First-principles data

Tl2CuNbS4 (thallium copper niobium sulfide) [Fddd] by r2SCAN meta-GGA -> mean atomic volume 26.3 Å³/atom
kesterite Cu2ZnGeTe4 by HSE06+D3 -> mean atomic volume 26.1 Å³/atom
intermetallic PaTc2Sn [Fm-3m] by r2SCAN meta-GGA -> mean atomic volume 18.6 Å³/atom
Sc2PbN (scandium lead nitride) [P6_3/mmc] by r2SCAN meta-GGA -> mean atomic volume 17.5 Å³/atom
corundum-type In2O3 [R-3c] by HSE06 hybrid DFT -> mean atomic volume 12.7 Å³/atom [measured: volume 12.61 Å³/atom (diffraction)]
pyrophanite (MnTiO3) [R-3] by r2SCAN+U -> mean atomic volume 10.9 Å³/atom [measured: volume 10.89 Å³/atom (diffraction)]
Cd1 Cu2 S3 Se1 Si1 [Cm] by r2SCAN meta-GGA -> mean atomic volume 19.8 Å³/atom
Mn3Fe2Ge3 [P63/mcm] by r2SCAN meta-GGA -> mean atomic volume 13.7 Å³/atom
AgMg2F5 [Cmcm] by r2SCAN meta-GGA -> mean atomic volume 12.4 Å³/atom
Al8 Cu8 S31 Te1 Zn16 [Cm] by B3LYP -> mean atomic volume 20.4 Å³/atom
AgAs2 [C2/c] by r2SCAN meta-GGA -> mean atomic volume 21.8 Å³/atom
Cu1 P1 Se1 Sn1 [R3m] by r2SCAN+rVV10 -> mean atomic volume 22.7 Å³/atom
intermetallic Hf3Co8Cu [Cmcm] by r2SCAN meta-GGA -> mean atomic volume 13.2 Å³/atom
CuNiPdO4 (copper nickel palladium oxide) [Imma] by r2SCANh -> mean atomic volume 10.6 Å³/atom
As8 In3 O32 Sc1 Y4 [I-42m] by B3LYP -> mean atomic volume 12.9 Å³/atom
Y4ThN4 (yttrium thorium nitride) [R-3m] by r2SCAN meta-GGA -> mean atomic volume 17.4 Å³/atom
Zr6Ti12O [R-3m] by r2SCAN meta-GGA -> mean atomic volume 18.5 Å³/atom
InZr2Te4 [P2/m] by r2SCAN meta-GGA -> mean atomic volume 34.1 Å³/atom
intermetallic Tc3Ni [Pm-3m] by r2SCAN meta-GGA -> mean atomic volume 13.2 Å³/atom
CaScPt2 [P4/mmm] by r2SCAN meta-GGA -> mean atomic volume 19.3 Å³/atom
intermetallic Pd4Ag3 [R-3m] by r2SCAN meta-GGA -> mean atomic volume 15.8 Å³/atom
intermetallic Ho3Pd8Bi4 [Fm-3m] by r2SCAN meta-GGA -> mean atomic volume 20.2 Å³/atom
CuZn2InSe4 (copper zinc indium selenide) [I-42m] by r2SCAN meta-GGA -> mean atomic volume 23.6 Å³/atom
Tm3Au3Sb4 (thulium gold antimonide) [I-43d] by r2SCAN meta-GGA -> mean atomic volume 23.6 Å³/atom